Simulation summary

GaVF₄ (gallium vanadium fluoride) (C2/m) was studied in HSE06, where its computed band-gap energy equals 3.3 eV.
Within r2SCAN+rVV10, Cs₂ZrF₆ (cesium hexafluorozirconate) (Fm-3m) is found to have a computed band-gap energy of 7.9 eV.
Within an optimally tuned hybrid with spin-orbit coupling, LiBaAs (lithium barium arsenide) (P6₃/mmc) is found to have a computed band-gap energy of 1.7 eV.
Within HSEsol, Cs₂AgCl₄ (cesium silver chloride) (P4/mmm) is found to have a computed band-gap energy of 1.7 eV.
TlAgHgO₂ (thallium silver mercury oxide) (C2/c) was studied in HSE06, where its computed band-gap energy equals 2.5 eV.
ZnNiGe₂O₆ (C2/c) was studied in r2SCAN+U, where its computed band-gap energy equals 2.6 eV.
Li₅ON (Imm2) was studied in HSE06, where its computed band-gap energy equals 2.0 eV.
Within PBE0, Sr₃Sm₂Zr₄F₂₈ (strontium samarium zirconium fluoride) (Cm) (remark: 4f levels left out) is found to have a computed band-gap energy of 8.3 eV.
Within r2SCAN+rVV10, RbBi₂F₇ (rubidium bismuth fluoride) (C2/m) is found to have a computed band-gap energy of 5.2 eV.
the Zr-Mo-Be compound ZrMo₂Be₂ (P4/mbm) was studied in r²SCAN, where its computed band-gap energy equals 0.0 eV.
GeTa3Se6 (P6322) (no spin) was studied in r²SCAN, where its computed band-gap energy equals 0.0 eV.
MoMn₃N (molybdenum manganese nitride) (Pm-3m) was studied in r²SCAN, where its computed band-gap energy equals 0.0 eV.
Within GW (G0W0@r2SCAN), the Li-Pr-Pt-Sn compound LiPrPtSn (F-43m) (start: r²SCAN) (remark: 4f levels left out) is found to have a computed band-gap energy of 0.9 eV.
Cs₂Se (cesium selenide) (Pbca) (start: r²SCAN) was studied in GW (G0W0@r2SCAN), where its computed band-gap energy equals 3.5 eV.
LiYSn (P63mc) was studied in optB86b-vdW, where its computed band-gap energy equals 0.0 eV.
MnSc₂O₄ (manganese scandium oxide) (Fd-3m) was studied in PBE, where its computed band-gap energy equals 2.0 eV.
RhAsS (Pca21) was studied in HSE06, where its computed band-gap energy equals 1.9 eV. As measured, RhAsS (phase not stated) has a band gap of 1.2 eV.
B₂SO₆ (I-42d) was studied in PBE0, where its computed band-gap energy equals 9.4 eV.
Cs2Ta3I6Cl3 (C2/m) was studied in rev-vdW-DF2, where its computed band-gap energy equals 1.3 eV.
TlBa2InS4 (Ama2) was studied in HSE06, where its computed band-gap energy equals 2.8 eV.
the Ni-Pt compound Ni₃Pt (Pnma) was studied in r²SCAN, where its computed band-gap energy equals 0.0 eV.
Within HSEsol, Ag₂PdBr₆ (silver palladium bromide) (P-31m) is found to have a computed band-gap energy of 0.6 eV.
Within r²SCAN, Mg2GeTeBr4 (P-3m1) is found to have a computed band-gap energy of 0.4 eV.
Within r2SCANh, Li₈Be₃Ge₄O₁₅ (Cmc2₁) is found to have a computed band-gap energy of 6.8 eV.
TiF₄ (titanium tetrafluoride) (I4/mmm) was studied in r2SCAN+U, where its computed band-gap energy equals 3.7 eV.
Within DD-r2SCANH with spin-orbit coupling, Ba₃Lu₄O₉ (barium lutetium oxide) (R3) is found to have a computed band-gap energy of 6.0 eV. When it is measured, the band gap is 5.64 eV (powder, diffuse reflectance).
Within r2SCAN+rVV10, KMg₂AlTe₄ (potassium magnesium aluminum telluride) (I-42m) is found to have a computed band-gap energy of 2.1 eV.
brannerite-type CdV2O6 (C2/m) was studied in HSE06, where its computed band-gap energy equals 3.7 eV.
Within DD-r2SCANH with spin-orbit coupling, HfB2O5 (P4/nbm) is found to have a computed band-gap energy of 8.3 eV.
K₂BeZnP₂ (potassium beryllium zinc phosphide) (P-6m2) was studied in HSE06, where its computed band-gap energy equals 1.4 eV.
Within DD-r2SCANH with spin-orbit coupling, corundum-type indium oxide (R-3c) is found to have a computed band-gap energy of 3.6 eV. In experiments on In2O3 (R-3c), the band gap is 3.0 eV (corundum type, approximate).
1T-cobalt disulfide was studied in r2SCAN+rVV10, where its computed band-gap energy equals 0.0 eV. In experiments on CoS2 (Pa-3), the band gap is 0 eV (a metal, no gap).